Simulation summary

[HSE06@PBE] orthorhombic Ca₂Si, -3% strain applied along the [010] axis: calculated lowest direct band-gap energy E_dir = 0.897 eV [measured: unstrained Ca2Si (Pnma): band gap 0.9 eV (298 K, from conductivity slope or optical absorption edge, not stated which)]
[WC] Ag₂ClBr (space group R3̄m, rhombohedral), biaxial ε∥ = +3%, (0001) plane: calculated lowest direct band-gap energy E_dir = 0.542 eV
[HSEsol] SiO2 (space group Fd-3m): calculated lowest direct band-gap energy E_dir = 7.172 eV [measured: SiO2 (P42/mnm): optical gap 8.75 eV (single crystal, 290 K, optical absorption threshold)]
[PBEsol+D3(BJ)] Ga₅Al₃Se₈ (space group P3m1, trigonal), biaxial ε∥ = -1%, (0001) plane: calculated lowest direct band-gap energy E_dir = 1.436 eV
[HSE06@PBE] TaNbO₅ (space group Pmn2₁, orthorhombic), uniaxial ε_[001] = +3%, ε⊥ = 0: calculated lowest direct band-gap energy E_dir = 4.622 eV
[HSE06] Al3B5N8 (space group Amm2), at 2 GPa: calculated lowest direct band-gap energy E_dir = 4.106 eV
[PBEsol] KHV₂O₆ (space group R3, rhombohedral), same cell size and shape as AgHV₂O₆: calculated lowest direct band-gap energy E_dir = 2.304 eV
[PBEsol] tetragonal PbTiO₃, -1.6% strain applied along the [110] axis: calculated lowest direct band-gap energy E_dir = 2.528 eV
[PBEsol+U] chalcopyrite CuGaSe₂, biaxial ε∥ = +3%, (001) plane: calculated lowest direct band-gap energy E_dir = 0.385 eV [measured: unstrained CuGaSe2 (I-42d): band gap 1.7 eV (experimental value quoted from Samanta)]
[HSE06@PBE] Zn₂PbTe₃ (space group P3m1, trigonal): calculated lowest direct band-gap energy E_dir = 1.813 eV
[LDA (VWN)] ZnHgSSe (space group P3m1, trigonal), 1.5 GPa (remark: doubtful: the gap is so narrow that the bands may be crossed or inverted): calculated lowest direct band-gap energy E_dir = 0.088 eV
[HSE06@PBE] rutile SnO₂: calculated lowest direct band-gap energy E_dir = 2.854 eV [measured: band gap 3.6 eV (300 K, optical)]
[HSE06@PBE] MgCd7Se3Te5 (space group Cm): calculated lowest direct band-gap energy E_dir = 1.272 eV
[PBEsol] MgZnSiO₄ (space group Imma, orthorhombic), -1.2% strain applied along the [001] axis: calculated lowest direct band-gap energy E_dir = 3.073 eV
[HSE06@PBE] BiTeCl (space group P6₃mc, hexagonal), biaxial ε∥ = +4.5%, (0001) plane: calculated lowest direct band-gap energy E_dir = 1.369 eV [measured: BiTeCl (P63mc): band gap 0.77 eV (an absorption edge that doping may raise slightly, at 5 K, by infrared transmission, on thin flakes)]
[PBEsol] Na4SnO3 (space group Cc), -2.4% biaxial strain in the (100) plane, other dimensions held: calculated lowest direct band-gap energy E_dir = 2.019 eV
[optB86b-vdW] WMoS₂Se₂ (space group P3m1, trigonal), biaxial ε∥ = +1.5%, (0001) plane: calculated lowest direct band-gap energy E_dir = 1.301 eV [measured: WMoS2Se2 (alloy, P63/mmc): optical gap 1.74 eV (nanostructure, UV-Vis absorbance)]
[HSE06] Cu₄TiS₄ (space group I4̄2m, tetragonal), biaxial ε∥ = -4.5%, (001) plane: calculated lowest direct band-gap energy E_dir = 2.731 eV
[HSE06@PBE] Mg₂GeO₂Se₂ (space group Cm, monoclinic), -3% strain applied along the [010] axis: calculated lowest direct band-gap energy E_dir = 1.552 eV
[PBE] YInAlN₃ (space group I4mm, tetragonal): calculated lowest direct band-gap energy E_dir = 0.802 eV
[non-SCC DFTB+LJ (tight binding)] h-BN (space group P6₃/mmc, hexagonal), uniaxial ε_[11̄00] = -3%, ε⊥ = 0 (remark: doubtful: the cell may not be fully relaxed): calculated lowest direct band-gap energy E_dir = 3.446 eV [measured: BN (hexagonal (h-BN), P63/mmc): smallest direct gap 6.4 eV (film, 300 K, photocurrent spectroscopy)]
[HSE06] Pb₂SnTiO₆ (space group P4mm, tetragonal): calculated lowest direct band-gap energy E_dir = 3.234 eV
[LDA] Hf₃Zr₂O₁₀ (space group R3̄m, rhombohedral), +4.5% equibiaxial strain in (101̄0), other strain components zero: calculated lowest direct band-gap energy E_dir = 3.177 eV
[HSE06@PBE] Al₇Ga₂P₃As₆ (space group Cm, monoclinic), -3% strain applied along the [100] axis: calculated lowest direct band-gap energy E_dir = 2.399 eV